Simulation summary

Compound & Symmetry & System & Functional & Remark & Result & experiment \\
\hline
triclinic C₆H₁₂AgN₂O₈ & #2 & under 4 GPa pressure & HSE06+D3(BJ) & doubtful: the average over energy may be far from the value at the Fermi level itself, and can even change the other way & density of states within about 0.4 eV of the Fermi level 0.095 states/eV per atom & - \\
CrP$_2$Se$_6$ & No. 146 & (0001) biaxial strain, ε = +1.5% & rev-vdW-DF2 & - & magnetic moment 0.2 μB per atom & - \\
ScTi$_4$Tl$_5$ & No. 123 & - & DFT-PBEsol & doubtful & density of states within about 0.2 eV of the Fermi level 0.814 states/eV per atom & - \\
PtZn$_7$Cd & No. 42 & - & MACE-MPA-0 (machine-learned potential) & - & formation energy -0.1 eV per atom & - \\
GeS & No. 74 & under 3 GPa pressure & HSE06+D3(BJ) & - & theoretical smallest direct gap 1.040 eV & GeS (Pnma) at ambient pressure: smallest direct gap = 1.6 eV (single crystal, room-temperature absorption) \\
SrPtSn$_2$Ge & No. 107 & - & SG4 & - & density of states within about 0.2 eV of the Fermi level 0.268 states/eV per atom & - \\
CrMnAl & I4mm & - & mBEEF & - & density of states within about 0.2 eV of the Fermi level 0.539 states/eV per atom; mean Fermi velocity 3.301 10⁵ m/s & - \\
HfS$_2$ & No. 205 & - & HSEsol & doubtful: it includes the strain energy of another functional's geometry & energy relative to the Fd-3m structure 278.2 meV/atom & - \\
SrZnSi & No. 187 & - & HISS & - & volume 24 Å³ per atom & - \\
Fe$_3$ZnGe$_2$ & No. 191 & - & DFT-PBEsol & - & formation energy -0.1 eV per atom & - \\
Fe2Ru9Zn & P4/mmm & - & DFT-PBEsol & - & formation energy 0.2 eV per atom & - \\
K2NiF4-type Ca$_2$GeO$_4$ & - & +1.5% equibiaxial strain in (001), other strain components zero & DFT-HSE06 & - & theoretical smallest direct gap 5.334 eV; hole mass (harmonic mean over directions) 1.265 m_e; energy relative to the unstrained cell 4.707 meV/atom; mean in-plane stress, positive in tension 4.561 GPa & - \\
InGa$_2$ & No. 139 & (001) biaxial strain, ε = +2% & BEEF-vdW & doubtful: the k-mesh, or the interpolation on it, may be too coarse & energy relative to the unstrained cell 2.356 meV/atom; mean in-plane stress, positive in tension 0.658 GPa & - \\
CrAs$_2$ & No. 34 & under 2.5 GPa pressure & DFT-r2SCAN & - & lattice constant a 5.383 Å; lattice constant b 6.307 Å; lattice constant c 3.057 Å; density 6.460 g/cm³; mean distance to the nearest neighbour 2.445 Å; shortest distance from As to its first shell of neighbours 2.431 Å & - \\
Sr$_3$TiGeO$_7$ & No. 107 & - & HSEsol & - & theoretical smallest direct gap 3.890 eV; hole mass (harmonic mean over directions) 1.394 m_e & - \\
Pt$_5$Ni & No. 123 & alternating spin-up and spin-down (110) planes & DFT-r2SCAN & doubtful & magnetic moment 0.0 μB per atom & - \\